Mg2 O4 Pd1 (Cmmm) was studied in DFT (PBEsol), where its volume equals 11 Å³ per atom.
Bi4 Cd2 Pb1 Si1 (I$\bar{4}$2m) was studied in r2SCAN meta-GGA, where its formation energy equals 0.2 eV per atom.
Within DFT (PBEsol), Ag2PbSiO4 (I-4) is found to have a formation energy of -1.3 eV per atom.
Within LAK, Hf3B2 (P4/mbm) is found to have a density of states within about 0.2 eV of the Fermi level of 0.863 states/eV per atom.
α-Y$_{2}$Si$_{2}$O$_{7}$ (uniaxial [001] strain of +0.5%) was studied in DFT (PBEsol), where its energy relative to the unstrained cell equals 0.133 meV/atom and its uniaxial stress, positive in tension equals 0.728 GPa.
Bi1 O7 Sb1 Si2 (C2) was studied in r2SCAN meta-GGA, where its formation energy equals -2.2 eV per atom.
Nb8Mn (I4/mmm) was studied in DFT (PBEsol) (remark: without LO-TO splitting), where its highest zone-center phonon frequency equals 229 cm⁻¹.
ZnSe (R-3m) was studied in B3LYP, where its computed band gap equals 2.9 eV. Experiment gives ZnSe (F-43m) a band gap of 2.8 eV (bulk).
In2 P4 Pb3 Zn2 (P$\bar{3}$m1) was studied in AM05, where its computed band gap equals 0.0 eV.
Au2 Bi2 In1 (P6$_{3}$/mmc) was studied in MS-B86bl, where its volume equals 26 Å³ per atom.
Ir7 Pb1 (Fm$\bar{3}$m) was studied in DFT-LDA, where its volume equals 15 Å³ per atom.
Within r²SCAN+D3(BJ), 4H(b)-TaSe$_{2}$ (biaxial ε$_{∥}$ = -2.4%, (10$\bar{1}$0) plane) is found to have a volume of 21 Å³ per atom. Measurements on unstrained TaSe2 (P63/mmc) find a volume of 21.67 Å³/atom (diffraction).
As1 Ga2 N1 (R3m) (biaxial ε$_{∥}$ = -0.8%, (0001) plane) was studied in DFT-LDA, where its volume equals 16 Å³ per atom.
Within PBEsol+D3, ordered Cs$_{0.5}$K$_{0.5}$ZnP (P$\bar{3}$m1) is found to have a mean electron effective mass of 0.40 electron masses.
Ca1 Pb2 Te3 (Immm) was studied in DFT (PBEsol), where its mean electron effective mass equals 0.15 electron masses.
Within r²SCAN+rVV10, GeSc4Se7 (P-3m1) (+2.25% uniaxial strain along [11-20]) is found to have a lattice constant a of 3.888 Å, a lattice constant c of 21.93 Å, a density of 4.597 g/cm³, a mean distance to the nearest neighbour of 2.669 Å, a shortest distance from Se to its first shell of neighbours of 2.603 Å and a longest distance from Se to its first shell of neighbours of 2.891 Å.
Li1 O1 Tl1 (C2/m) was studied in HSE06+D3, where its computed band gap equals 1.1 eV.
AgSeO2F (P21/m) was studied in DFT (PBEsol), where its mean electron effective mass equals 0.68 electron masses.
Within HSE06+D3(BJ), C$_{6}$H$_{20}$Cl$_{2}$N$_{2}$O$_{10}$ (C2/c) (under an applied pressure of 1.5 GPa) is found to have a computed band gap of 7.8 eV.
Within MS1, Rb1 Sc1 Te2 (R$\bar{3}$m) is found to have a computed smallest direct gap of 1.849 eV.
As2 Cu1 Mg2 O8 (P$\bar{1}$) was studied in WC, where its net magnetic moment equals 0.1 μB per atom.
Within rVV10, C18H16S2 (P21/c) (at 4.5 GPa) is found to have a computed smallest direct gap of 2.378 eV.
Within HSEsol, ordered Sc$_{3}$As$_{2}$Te$_{0.5}$S$_{0.5}$ (C2/m) (uniaxial [001] strain of -2%) is found to have a density of states within about 0.4 eV of the Fermi level of 0.278 states/eV per atom.
Hf1 Mg1 Ni4 (F$\bar{4}$3m) (biaxial ε$_{∥}$ = -1.2%, (001) plane) was studied in r2SCAN meta-GGA, where its density equals 9.470 g/cm³, its mean distance to the nearest neighbour equals 2.494 Å, its shortest distance from Mg to its first shell of neighbours equals 2.778 Å, its longest distance from Mg to its first shell of neighbours equals 2.921 Å and its strain normal to the (001) plane equals 1.308 %.